Simulation summary

## YTaN₂O (P4mm), under an applied pressure of 2.5 GPa
r²SCAN results
mean electron mass: 0.25 electron masses

## PbNiC₂O₆ (R3̄m)
MACE-MPA-0 (machine-learned potential) results
volume: 12 Å³ per atom

## CuAu₅In₂ intermetallic (Pmm2), (010) in-plane biaxial strain of +2%, no out-of-plane cell relaxation
r²SCAN results
mean distance to the nearest neighbour: 2.844 Å
shortest distance from In to its first shell of neighbours: 2.881 Å
longest distance from In to its first shell of neighbours: 3.097 Å

## Al₈PAs₅Sb₂ (R3m), +0.5% (112̄0) biaxial strain
HSE06 results
calculated smallest direct gap: 1.446 eV
energy relative to the unstrained cell: 0.406 meV/atom
mean in-plane stress, positive in tension: 0.746 GPa

## Co₂Al₃ intermetallic (I4/mmm), under an applied pressure of 3 GPa
LDA results
volume: 11 Å³ per atom

## TiAg6Al5 (Cmmm)
optPBE-vdW results
volume: 17 Å³ per atom

## Fe₄IrIn₅ intermetallic (P4/mmm)
SevenNet-l3i5 (machine-learned potential) results
remark: doubtful: it relaxed to a cell whose proportions differ from the given one's by over 8%; without LO-TO splitting
top optical phonon: 211 cm⁻¹

## FeNi7 (P-6m2)
PBEsol results
net moment: 0.9 μB per atom

## ordered Ti₀.₇₅Hf₀.₂₅Mn (Fmmm)
SevenNet-0 (machine-learned potential) results
energy of formation: -0.3 eV per atom

## Mn3Co4Al (Fmmm)
PBEsol+DMFT results
largest lasting moment of a d shell in the paramagnet: 3.282 μB
largest instantaneous moment of a d shell: 3.495 μB

## Pt₅SSe₈Te (P3m1)
r2SCAN+D3(BJ) results
volume: 21 Å³ per atom

## Cu₂Cr₃NbS₈ (copper chromium niobium sulfide) (R3̄m)
HSE12 results
volume: 18 Å³ per atom

## pyrite-type SiN₂, +2.4% [001] uniaxial strain, lateral dimensions fixed
PET-OMat-S (machine-learned potential) results
energy relative to the unstrained cell: 8.549 meV/atom
uniaxial stress, positive in tension: 14.63 GPa

## GeS2 (P3121)
LDA results
calculated smallest direct gap: 1.866 eV

## AsS (arsenic(II) sulfide) (C2/c), under an applied pressure of 4.5 GPa
r2SCAN0 results
calculated band gap: 2.3 eV
experimental value: AsS (P21/c) at ambient pressure: band gap 2.4 eV (single crystal, photoconductivity threshold)

## Cs₃H₂F (Cmcm)
LDA results
median energy of the optical transitions: 7.468 eV

## CdHfF6 (P3)
HSE06 results
calculated band gap: 5.9 eV

## Ba₂CaSb₂ (barium calcium antimonide) (P3̄m1)
WC results
remark: doubtful: the gap is so narrow that the bands may be inverted
hole mass (harmonic mean over directions): 0.245 m_e

## Pt₃Ag₅ intermetallic (P4/mmm)
r²SCAN results
energy of formation: 0.0 eV per atom

## chalcopyrite silver aluminum disulfide, +2% (100) biaxial strain
HSE06 results
calculated smallest direct gap: 3.130 eV
energy relative to the unstrained cell: 3.703 meV/atom
mean in-plane stress, positive in tension: 1.399 GPa
experimental value: unstrained AgAlS2 (chalcopyrite, I-42d): band gap 3.13 eV

## Cd₂Pb₂Se₃Te (P3m1)
PBEsol results
energy of formation: -0.4 eV per atom

## PbS2 (P4/nmm), on the lattice of NpS2
PET-OMat-S (machine-learned potential) results
lowest optical phonon at the zone centre (negative if imaginary): -34.54 cm⁻¹

## Ga₂S₃ (gallium sesquisulfide) (I4₁md), uniaxial strain ε = +1% along [001]
HSE06 results
calculated smallest direct gap: 3.676 eV
energy relative to the unstrained cell: 0.319 meV/atom
uniaxial stress, positive in tension: 0.549 GPa
experimental value: unstrained Ga2S3 (Cc): band gap 3.2 eV

## ScSbS (P4/nmm), cell parameters taken from ScAsS
HSE12 results
calculated band gap: 0.0 eV

## Ba₄Mg₄AsP₃O₂ (Amm2)
PBEsol results
remark: doubtful: the gap is so narrow that the bands may be inverted
mean electron mass: 0.14 electron masses

## Ag₂MnSiSe₄ (I4̄)
PBEsol+U results
net moment: 0.0 μB per atom

## Os₂Au₅Si (osmium gold silicide) (Pbam)
PET-OMat-S (machine-learned potential) results
remark: without LO-TO splitting
top optical phonon: 341 cm⁻¹

## Cs₂ZnCl₃F₂ (Amm2), uniaxial strain ε = +1% along [010]
r²SCAN results
density of states within about 0.2 eV of the Fermi level: 1.024 states/eV per atom

## Hg8SeTe7 (Pmm2), +2.4% biaxial strain in the (001) plane
r²SCAN results
longest distance from Te to its first shell of neighbours: 2.880 Å
strain normal to the (001) plane: -3.524 %

## ZnGaAlS₄ (zinc gallium aluminum sulfide) (I4̄), under an applied pressure of 1 GPa
GLLB-SC results
mean electron mass: 0.30 electron masses

## V₂Ni₁₂Si₇ (vanadium nickel silicide) (P3̄)
HSE06 results
density of states within about 0.4 eV of the Fermi level: 0.249 states/eV per atom
spin polarisation near the Fermi level: -39.95 %
largest spin moment on one atom: 2.389 μB

## Mn₅Ni intermetallic (P6̄2m)
MS-B86bl results
energy of formation: 0.2 eV per atom